Computed values

compound & symmetry & case & theory & remark & result & measured \\
\hline
montroydite (HgO) & Pnma, No. 62 & -2% (001) biaxial strain & GW (G0W0 from r2SCAN) & - & calculated E$_{g}$ 2.66 eV & unstrained HgO (Pnma): band gap = 2.2 eV (at an unstated temperature) \\
LaYO$_{4}$ & P1, No. 1 & +4.5% biaxial strain in (010), no Poisson relaxation & r2SCAN & - & static dielectric constant ε$_{0}$ 21.4 & - \\
Nb$_{3}$Mo$_{3}$Ge$_{2}$Si & P$\bar{6}$2m, No. 189 & - & r2SCAN & - & formation energy -0.49 eV per atom & - \\
HfTeH$_{2}$ & Pmn2$_{1}$, No. 31 & - & AM05 & doubtful: it includes the strain energy of another functional's geometry & formation energy -0.55 eV per atom & - \\
ordered W$_{0.375}$Mo$_{0.625}$ & Fmmm, No. 69 & - & HSEsol & - & cell volume per atom 15.3 Å³/atom & - \\
ZrIr$_{2}$In & P4/mmm, No. 123 & - & r2SCAN & - & electron-phonon resistivity at 300 K 9.4 μΩ cm & - \\
Nb$_{4}$Rh & I4/m, No. 87 & - & PBEsol+DMFT & - & largest long-lived d-shell local moment in the paramagnetic state 0.094 μ_B; largest instantaneous d-electron local moment 1.735 μ_B; quasiparticle mass enhancement 1.114 & - \\
BeO & I4/m, No. 87 & +3% (001) biaxial strain & HSE06 & - & calculated E$_{g}$ 7.89 eV & unstrained BeO (P63mc): band gap = 10.5 eV \\